Within LDA, Ga on the Cd site (next to 1 S and 3 Se) in ordered CdS₀.₅Se₀.₅ (P3m1, no. 156) (dopant: Ga, 6.25%) is found to have a calculated maximum gap around the Fermi energy of 0.584 eV and a calculated HOMO-LUMO energy gap ΔE_HL of 0.000 eV.

A neutral vacant S site (site 1 of 6) in Zn₅MgS₆ (Cm, no. 8) (supercell size: 36 atoms) was studied in GGA-PBE, where its calculated maximum gap around the Fermi energy equals 1.980 eV and its calculated HOMO-LUMO energy gap ΔE_HL equals 1.980 eV.

Within r²SCAN+D4, Bi on the Si site (6-fold site) in gamma-silicon nitride (1-in-12 replacement) is found to have a calculated maximum gap around the Fermi energy of 0.724 eV and a calculated HOMO-LUMO energy gap ΔE_HL of 0.000 eV. When undoped Si3N4 (c (cubic), Fd-3m) is measured, the band gap is 4.8 eV.

Within r²SCAN0, a neutral native Al interstitial in Al₅BP₆ (Cm, no. 8) (supercell size: 36 atoms) is found to have a calculated maximum gap around the Fermi energy of 0.788 eV and a calculated HOMO-LUMO energy gap ΔE_HL of 0.000 eV.

Bi₂Mg₂Ca (P3̄m1, no. 164) was studied in PBE+D3, where its calculated maximum gap around the Fermi energy equals 0.575 eV and its calculated HOMO-LUMO energy gap ΔE_HL equals 0.575 eV.

A neutral P vacancy (site 3 of 5) in Ga6P5As (P3m1) (36-atom cell) was studied in MS2, where its calculated maximum gap around the Fermi energy equals 0.304 eV and its calculated HOMO-LUMO energy gap ΔE_HL equals 0.000 eV.

Ta on the Zr site in zirconium diselenide (P2₁/c, no. 14) (dopant: Ta, 25%) was studied in LDA, where its calculated maximum gap around the Fermi energy equals 0.255 eV and its calculated HOMO-LUMO energy gap ΔE_HL equals 0.000 eV. In the lab, undoped ZrSe2 (1T, P-3m1) shows a band gap of 1.1 eV.

A neutral native S interstitial in SnZrS₃Se (P3m1, no. 156) (supercell size: 24 atoms) was studied in HSE06@PBE, where its calculated maximum gap around the Fermi energy equals 1.447 eV and its calculated HOMO-LUMO energy gap ΔE_HL equals 1.447 eV.

InGa₅N₆ (R3, no. 146) was studied in HSEsol, where its calculated maximum gap around the Fermi energy equals 2.542 eV and its calculated HOMO-LUMO energy gap ΔE_HL equals 2.542 eV.

A neutral Cd vacancy in a sheet of CdBr2 (36-atom cell) was studied in GGA-PBE, where its calculated maximum gap around the Fermi energy equals 3.211 eV and its calculated HOMO-LUMO energy gap ΔE_HL equals 0.027 eV.

NaCl-type gallium(III) nitride was studied in HSE06@PBE, where its calculated maximum gap around the Fermi energy equals 1.377 eV and its calculated HOMO-LUMO energy gap ΔE_HL equals 1.377 eV. Experiment gives GaN (adamantine) a band gap of 3.4 eV (300 K).

Within r²SCAN, a neutral Sn antisite on the Ge site (next to 2 Si and 2 Sn) in SnSi₂Ge₃ (Cm, no. 8) (supercell size: 30 atoms) is found to have a calculated maximum gap around the Fermi energy of 0.417 eV and a calculated HOMO-LUMO energy gap ΔE_HL of 0.417 eV.

Within HSE06@PBE, MoWTe4 (P-6m2) is found to have a calculated maximum gap around the Fermi energy of 1.146 eV and a calculated HOMO-LUMO energy gap ΔE_HL of 1.146 eV.

ordered W₀.₂₅Mo₀.₇₅S₂ (Cm, no. 8) was studied in PBEsol0, where its calculated maximum gap around the Fermi energy equals 2.000 eV and its calculated HOMO-LUMO energy gap ΔE_HL equals 2.000 eV.

Within LDA, cesium calcium chloride (Cmmm, no. 65) (at a (110) biaxial strain of -1.5%, indices referred to the ordered structure's axes) is found to have a calculated maximum gap around the Fermi energy of 4.943 eV and a calculated HOMO-LUMO energy gap ΔE_HL of 4.943 eV.

Within PBE+D3(BJ), a neutral vacant Cl site (1-fold site) in hafnium tetrachloride (P1̄, no. 2) (supercell size: 30 atoms) is found to have a calculated maximum gap around the Fermi energy of 2.739 eV and a calculated HOMO-LUMO energy gap ΔE_HL of 0.633 eV.

Within r²SCAN+D3(BJ), Sn on the Bi site (site 1 of 3) in Bi₃SbSe₃Te₃ (P1, no. 1) (1-in-9 replacement) is found to have a calculated maximum gap around the Fermi energy of 0.410 eV and a calculated HOMO-LUMO energy gap ΔE_HL of 0.000 eV.

Within PBE+D3(BJ), Sb on the Si site (site 1 of 3) in ordered Sn₀.₂₅Si₀.₇₅O₂ (Pmmm, no. 47) (1-in-9 replacement) is found to have a calculated maximum gap around the Fermi energy of 2.051 eV and a calculated HOMO-LUMO energy gap ΔE_HL of 0.000 eV.

Within revPBE+D3, a neutral vacant Al site (site 1 of 2) in ordered In₀.₆Al₀.₄P₀.₈As₀.₂ (Cm, no. 8) (supercell size: 30 atoms) is found to have a calculated maximum gap around the Fermi energy of 0.327 eV and a calculated HOMO-LUMO energy gap ΔE_HL of 0.000 eV.

Zr on the Ta site in lutetium tantalate (P2/c, no. 13) (1-in-4 replacement) was studied in HSE, where its calculated maximum gap around the Fermi energy equals 5.345 eV, its calculated HOMO-LUMO energy gap ΔE_HL equals 0.315 eV, its total spin magnetic moment of the cell equals 1 μ_B and its largest single-site spin moment (m_max) equals 0.307 μ_B.

A neutral native S interstitial in Zn₆S₄SeTe (P3m1, no. 156) (supercell size: 36 atoms) was studied in HSE06@PBE, where its calculated maximum gap around the Fermi energy equals 1.618 eV and its calculated HOMO-LUMO energy gap ΔE_HL equals 1.618 eV.

A neutral vacant Al site in aluminum antimonide (P3m1, no. 156) (36-atom supercell at +1% (0001) epitaxial strain) was studied in HSEsol (remark: doubtful), where its calculated maximum gap around the Fermi energy equals 0.633 eV and its total spin magnetic moment of the cell equals 3 μ_B. Measurements on undoped AlSb (phase not stated) find a band gap of 1.6 eV (indirect, approximate absorption edge, optical absorption).

A neutral vacant F site in alpha-calcium fluoride (supercell size: 24 atoms) was studied in LDA, where its calculated maximum gap around the Fermi energy equals 5.515 eV and its calculated HOMO-LUMO energy gap ΔE_HL equals 0.294 eV. When undoped CaF2 (Fm-3m) is measured, the band gap is 12.0 eV (approximate value).

Within PBE+D3, AlB₂P₃ (Cmc2₁, no. 36) is found to have a calculated maximum gap around the Fermi energy of 1.135 eV and a calculated HOMO-LUMO energy gap ΔE_HL of 1.135 eV.

Within LDA, ordered HfNCl₀.₅Br₀.₅ (R3m, no. 160) is found to have a calculated maximum gap around the Fermi energy of 1.956 eV and a calculated HOMO-LUMO energy gap ΔE_HL of 1.956 eV.

Within HSE, P on the As site (site 1 of 8) in ordered In₀.₂₅Ga₀.₇₅As (Cm, no. 8) (1-in-24 replacement) is found to have a calculated maximum gap around the Fermi energy of 0.792 eV and a calculated HOMO-LUMO energy gap ΔE_HL of 0.792 eV. In the lab, In0.25Ga0.75As (alloy, F-43m) shows a band gap of 1.18 eV (film, strained on GaAs, optical measurement).

A neutral vacant In site in ordered In₀.₅Ga₁.₅O₃ (R3, no. 146) (supercell size: 40 atoms) was studied in r²SCAN, where its calculated maximum gap around the Fermi energy equals 2.057 eV and its calculated HOMO-LUMO energy gap ΔE_HL equals 0.407 eV. Measurements on In0.5Ga1.5O3 (alloy, monoclinic beta-Ga2O3 type (dominant), C2/m) find a band gap of 4.55 eV (film).

In on the Sr site in cubic strontium fluoride (Fm3̄m, no. 225) (1-in-8 replacement) was studied in LDA, where its calculated maximum gap around the Fermi energy equals 3.646 eV and its calculated HOMO-LUMO energy gap ΔE_HL equals 0.000 eV.

Within SCAN, In5P4As (R3m) is found to have a calculated maximum gap around the Fermi energy of 0.612 eV and a calculated HOMO-LUMO energy gap ΔE_HL of 0.612 eV.

Within rev-vdW-DF2, ordered In₀.₃₇₅Ga₀.₅Al₀.₁₂₅P (Pm, no. 6) is found to have a calculated maximum gap around the Fermi energy of 0.908 eV and a calculated HOMO-LUMO energy gap ΔE_HL of 0.908 eV.

Within GGA-PBEsol, a freestanding sheet of tungsten disulphide (at an in-plane biaxial strain of +0.5%) is found to have a calculated maximum gap around the Fermi energy of 1.861 eV and a calculated HOMO-LUMO energy gap ΔE_HL of 1.861 eV.

A neutral vacant Sb site (next to 3 Al and 1 Ga) in ordered Ga₀.₅Al₀.₅Sb (R3m, no. 160) (supercell size: 28 atoms) was studied in LDA, where its calculated maximum gap around the Fermi energy equals 0.230 eV and its calculated HOMO-LUMO energy gap ΔE_HL equals 0.000 eV.